Calculated properties

We ran HSE06@PBE on MgSe2Zn in P6_3mc and found that its calculated band gap is 2.79 eV. When C54 titanium disilicide in Fddd (at 7.5 GPa) is calculated with GGA-PBE, the calculated band gap is 0.00 eV. Measurements on TiSi2 (Fddd) at ambient pressure find a band gap of 0 eV (a metal, no gap).